Simulation summary

## orthorhombic TaTiSi2 (Pmmm, no. 47)
PBE results
wavenumber of the lowest-lying optical phonon at the Brillouin zone centre (negative if imaginary): -58.15 1/cm

## monoclinic InGa2P3 (Cm, no. 8), +0.75% uniaxial strain along [100]
GFN1-xTB (tight binding) results
cell volume per atom: 23.5 Å^3/atom

## double perovskite Ba2CaReO6 (Fm-3m, no. 225), at 3 GPa
PBE results
calculated E_gap: 0.00 eV

## monoclinic ordered GeS0.25Se0.75 (Pm, no. 6), +3.6% uniaxial strain along [100]
LDA results
ΔE vs. the undeformed cell: 2.054 meV atom⁻¹
tension-positive uniaxial stress: 0.961 GPa

## tetragonal vanadyl molybdate (I4mm, no. 107)
revPBE results
density of states within about 0.2 eV of the Fermi energy: 0.302 states/eV per atom

## trigonal GeBi4Te7 (P-3m1, no. 164), -0.5% uniaxial strain along [0001]
rev-vdW-DF2 results
calculated E_gap: 0.41 eV
measured: unstrained GeBi4Te7 (layered, alternating Bi2Te3 quintuple and GeBi2Te4 septuple layers, PbBi4Te7 type, P-3m1): band gap = 0.17 eV (single crystal, 23 K, ARPES)

## Hf3Zr3Al6C10 (P-3m1), -3% uniaxial strain along [0001]
PBEsol results
average lateral strain: 0.589 %

## ThLa (Pm-3m)
rev-vdW-DF2 results
density of states within about 0.2 eV of the Fermi energy: 2.166 states/eV per atom
⟨vF⟩: 3.426 10⁵ m/s

## GaSi11 (Cm)
PBEsol results
average of the 8 shortest interatomic distances from the Si site: 2.652 Å

## hexagonal ordered Si0.5Ge0.5 (P-6m2, no. 187), -1.5% biaxial strain in the (10-10) plane, other dimensions held
Tersoff (force field) results
remark: without LO-TO splitting
highest phonon wavenumber at q = 0 (without LO–TO splitting): 526 1/cm
measured: Si0.5Ge0.5 (diamond-type random alloy, Fd-3m): highest zone-centre phonon = 490 cm⁻¹ (film, 300 K, Raman scattering)

## tin(IV) oxide, sheet
HSE03 results
calculated E_gap: 3.84 eV

## hexagonal ordered W0.25Mo0.75N (P-6m2, no. 187), -3% uniaxial strain along [0001]
PBEsol results
average lateral strain: 0.827 %

## Ti2CuAl3 (Cm), -0.75% biaxial strain in the (010) plane
PBE results
cell volume per atom: 15.3 Å^3/atom

## hexagonal Cs3AuS (P63/mmc, no. 194)
PET-OMAD-S (machine-learned potential) results
formation energy: -0.55 eV atom⁻¹

## orthorhombic RuCo2NiSi8 (Pmmm, no. 47), +1.5% biaxial strain in the (001) plane
PET-OMat-S (machine-learned potential) results
cell volume per atom: 13.7 Å^3/atom

## hexagonal LaRu3Si2 (P6/mmm, no. 191), -1.6% biaxial strain in the (0001) plane
LAK results
density of states within about 0.2 eV of the Fermi energy: 0.829 states/eV per atom

## orthorhombic ordered Sn0.5Si0.5O2 (Cmmm, no. 65)
GW (G0W0@PBE) results
calculated E_gap: 3.70 eV

## trigonal ordered Si0.5Ge0.25Sn0.25 (P3m1, no. 156), -2% biaxial strain in the (0001) plane
GFN1-xTB (tight binding) results
remark: without LO-TO splitting
highest phonon wavenumber at q = 0 (without LO–TO splitting): 379 1/cm

## rhombohedral ordered Sr0.5Ca0.5O (R-3m, no. 166), -2.4% uniaxial strain along [0001]
LDA results
remark: doubtful: the differences between the cells may be largely numerical noise or rounding
directionally averaged hole effective mass (harmonic mean): 0.812 m_e

## siderite (iron(II) carbonate), +1.6% biaxial strain in the (0001) plane
SevenNet-l3i5 (machine-learned potential) results
cell volume per atom: 10.3 Å^3/atom
measured: unstrained FeCO3 (R-3c): volume = 9.77 Å³/atom (diffraction)

## Sc3BPb (Pm-3m)
PBEsol results
longitudinal wave speed cL in a polycrystal: 5.510 km/s
transverse acoustic velocity vT in polycrystalline form: 3.461 km/s
Debye temperature ΘD from the average sound velocity: 418.9 K

## trigonal MoReS3Se (P3m1, no. 156), -1% biaxial strain in the (0001) plane
optB88-vdW results
density of states within about 0.2 eV of the Fermi energy: 0.362 states/eV per atom

## tetragonal Be3ZnO4 (I-42m, no. 121), +0.5% biaxial strain in the (001) plane
PBEsol results
out-of-plane strain normal to (001): -0.579 %

## monoclinic HfTiZr2S8 (C2/m, no. 12)
r2SCAN results
formation energy: -1.72 eV atom⁻¹

## BiP6 (C2/m)
WC results
calculated E_gap: 0.00 eV

## CsCl-type ScAg
LAK results
density of states within about 0.2 eV of the Fermi energy: 0.731 states/eV per atom
⟨vF⟩: 5.363 10⁵ m/s

## Mn2Rh2SbAs3 (Pm)
PBE results
cell volume per atom: 15.9 Å^3/atom

## tetragonal Ca2WTeO8 (I-4, no. 82)
r2SCAN results
cell volume per atom: 13.1 Å^3/atom

## Ag3Cu3In2 (Pmm2)
AM05 results
formation energy: 0.05 eV atom⁻¹

## monoclinic In2GaAl3N6 (Cm, no. 8), -1.5% biaxial strain in the (001) plane
PBEsol results
directionally averaged hole effective mass (harmonic mean): 1.222 m_e
ΔE vs. the undeformed cell: 5.521 meV atom⁻¹
half-trace of the in-plane stress tensor (compression negative): -4.816 GPa

## tetragonal Mg2Cd2O3S (P4/mmm, no. 123)
optB88-vdW results
calculated E_gap: 0.30 eV

## rhombohedral AlInGa2S6 (R3, no. 146)
LDA results
unit-cell parameter a: 6.174 Å
lattice constant c: 16.65 Å
crystallographic density Dx: 4.292 g/cm^3
mean NN distance: 2.390 Å
minimum first-shell distance around In: 2.501 Å
maximum distance from In to its first-shell neighbors: 2.667 Å